Ni₂Ga₂Al (011̄1) surface [P3̄m1], nonmagnetic calculation
functional: r2SCAN meta-GGA
E_surf: 1.57 J/m^2

silicon dioxide [Ama2]
functional: r2SCAN meta-GGA
remark: without LO-TO splitting
top zone-centre optical mode: 1234 1/cm
experiment: SiO2 (P42/mnm): highest zone-centre phonon 966.2 cm⁻¹ (Raman)

LiBaN [P4/nmm]
functional: r2SCAN+rVV10
magnetic moment per atom: 0.00 μ_B/atom

thallium monosulfide [Fm3̄m]
functional: r2SCAN meta-GGA
volume: 24.3 Å³/atom
experiment: TlS (I4/mcm): volume 25.76 Å³/atom (diffraction)

Ni₂(AsO₄)Cl [I4₁/amd]
functional: r2SCAN meta-GGA
largest atomic magnetic moment: 1.59 Bohr magnetons
magnetization: 0.00 T
min(E_non-FM) − E_FM: -26 meV per magnetic atom

GeAs2Te4 [Cm]
functional: HSE06 hybrid DFT
computed bandgap energy: 0.50 eV

DyFeB₄ [P4/mmm]
functional: r2SCAN meta-GGA
mass density: 7.18 g cm⁻³
energy relative to competing phases: 125 meV atom⁻¹
density of states at the Fermi level: 0.27 per eV per atom

Na₂Nd₃Te₂Se₃ [R3m], wavelength: 633, thickness: 10
functional: r2SCAN, for the best-conducting or the mean polarisation
remark: above a zero of ε1 at 1.06 eV that is too damped to count
energy of the first plasmon for the polarisation of highest conductivity or averaged over polarisations: 14.06 eV

Na₄UO₅ [I4/m]
functional: HSE06 hybrid DFT
computed bandgap energy: 4.09 eV

AgGaTe2 [I-42d], temperature: 600, bands: hse06, carriers: holes, doping: 19
functional: strained cells' levels (r2SCAN, without spin-orbit coupling)
hole deformation potential: 2.6 eV

BiSn₂O₆ [P4₂/mnm]
functional: G0W0@r2SCAN
quasiparticle band narrowing at the Fermi energy (G₀W₀ on top of r²SCAN): -13 %
occupied quasiparticle bandwidth from one-shot GW on r2SCAN: 9.83 eV
G0W0 quasiparticle weight at the Fermi level (r2SCAN starting point): 0.58

Y₃CO [C2/m], spin-orbit: if heavy
functional: r2SCAN meta-GGA
logarithmic average phonon frequency ω_log: 25.5 meV
intrinsic London penetration depth from r²SCAN, with any correction for spin-orbit coupling: 86 nm
ξ_clean (r²SCAN, incl. spin-orbit coupling correction, if any): 1291 nm
r2SCAN λ⟨ω²⟩ with spin-orbit correction where applied: 390 meV²

LiZnGa₃As₄ [P4̄m2], temperature: 300
functional: Boltzmann equation in PET-MAD, on a structure that the potential relaxed and DFT didn't
average lattice thermal conductivity at 300 K from the Boltzmann transport equation with a machine-learned potential: 12.83 W/mK
phonon thermal conductivity in the direction of highest conductivity at 300 K from Boltzmann transport calculations with an ML potential: 13.72 W/mK
lowest principal lattice thermal conductivity (LTC) at 300 K from a phonon BTE calculation with a machine learning potential (MLP): 11.04 W/mK
highest-to-lowest directional ratio of lattice thermal conductivity κ_l at 300 K obtained by solving the BTE with a machine learning potential (MLP): 1.24
directionally averaged lattice thermal conductivity κ_L of the isotopically pure crystal at 300 K from the phonon BTE with an ML potential: 13.05 W/mK
average phonon linewidth-to-frequency ratio at 300 K from the Boltzmann transport equation with a machine-learned interatomic potential: 0.87 %

BaAg2O2 [I41/amd], (211) surface
functional: r2SCAN meta-GGA
remark: perhaps lowered by a distortion
E_surf: 0.74 J/m^2

half-Heusler YPdBi [F-43m]
functional: r2SCAN meta-GGA
magnetic moment per atom: 0.00 μ_B/atom

lithium metatitanate [Fddd]
functional: r2SCAN+U
shear modulus μ: 82 GPa
Young's modulus: 202 GPa

tetragonal LuLF
functional: r2SCAN meta-GGA
ion-clamped dielectric constant: 2.28
minimum optical phonon frequency at q = 0: 129 1/cm
max. Gamma-point phonon frequency (incl. LO/TO splitting): 585 1/cm

Li6Ni3In5GaO15 [C2/c]
functional: a learned potential, at 300 K with vibrations, on a structure that the potential relaxed and DFT didn't
mean atomic volume at T = 300 K from a machine-learned force field with lattice vibrations: 10.10 Å³/atom

Na₃CaLaN [P3m1], spin-orbit: if heavy
functional: r2SCAN meta-GGA
r2SCAN resistivity of a square wire of width 8 nm at 300 K, including any spin-orbit correction: 66.8 μΩ cm

Se₂S [C2], temperature: 600, bands: hse06, carriers: electrons, doping: 19
functional: r2SCAN's bands fitted to HSE06's (with spin-orbit coupling)
energy gap E_g of the band structure used, at the HSE06+SOC level: 2.03 eV

SiPOF₅ [P2₁/m]
functional: HSE06 hybrid DFT
computed minimum direct band gap: 7.57 eV

Mg₂Zn₃O₈H₈Br₄Cl₂ [P1̄]
functional: r2SCAN+rVV10 with independent particles and HSE06's gap, at 589 nm
birefringence at 589 nm (if below the direct band gap): 1.117

CoIr₂Se₄ [Fd3̄m], temperature: 300
functional: r2SCAN meta-GGA
remark: without scattering by spins
largest principal value of the r2SCAN BTE lattice thermal conductivity tensor at 300 K: 15.87 W/mK
average lattice thermal conductivity κ_L at 300 K without isotope scattering (Boltzmann transport equation, r2SCAN): 16.25 W/mK
κ_ph,a (300 K, r2SCAN BTE): 15.87 W/mK
b-axis κ_l at T = 300 K obtained by solving the BTE with the r²SCAN functional: 15.87 W/mK
κ_L along c at 300 K (r2SCAN-BTE): 15.87 W/mK

CaCu₆O₈ [Fm3̄m]
functional: r2SCAN meta-GGA
incompressibility: 141 GPa

PbCdSiS₄ [Fdd2], temperature: 600, phases: crystal
functional: r2SCAN+rVV10
V_cryst (AIMD, 600 K): 24.27 Å³/atom

NaCuAl2Te4 [Pc]
functional: r2SCAN+rVV10
volume: 30.3 Å³/atom

Ga2SbAs [Pmn21]
functional: HSE06 hybrid DFT
computed minimum direct band gap: 0.78 eV
experiment: GaAs0.5Sb0.5 (alloy, F-43m): band gap 0.81 eV

Si2TeS [P1]
functional: r2SCAN+rVV10
ΔE_f: -0.24 eV/atom

ruthenium tetraphosphide [P4₁2₁2], temperature: 300
functional: Boltzmann equation in PET-MAD, on a structure that the potential relaxed and DFT didn't
κ_C/(κ_P + κ_C) at 300 K (phonon BTE, ML potential): 1.78 %
fraction of the scattering of heat-carrying phonons arising from four-phonon (4ph) processes at 300 K in a Boltzmann transport calculation with a machine learning interatomic potential (MLIP): 2.6 %
Λ_50 at 300 K (phonon BTE, MLIP): 95.2 nm
κ_ph(300 K) along a from Boltzmann transport with a machine-learned force field: 16.41 W/mK
b-axis lattice thermal conductivity at 300 K (machine-learned interatomic potential, phonon BTE): 16.41 W/mK
c-axis phonon thermal conductivity κ_ph at T = 300 K (Boltzmann transport equation, MLFF): 16.63 W/mK

Mg2PdAgGeSb [R3m]
functional: r2SCAN+rVV10
mass density: 6.25 g cm⁻³
energy relative to competing phases: 87 meV atom⁻¹
cohesive energy E_c: 3.35 eV/atom
density of states at the Fermi level: 0.40 per eV per atom

Ru₂ZrGe [Fm3̄m]
functional: HSE06 with spin-orbit coupling where it matters, over all directions
CBM effective mass: 0.86 m₀

MgZn₄InAlO₈ [P2/m]
functional: r2SCAN meta-GGA
ΔE_f: -2.12 eV/atom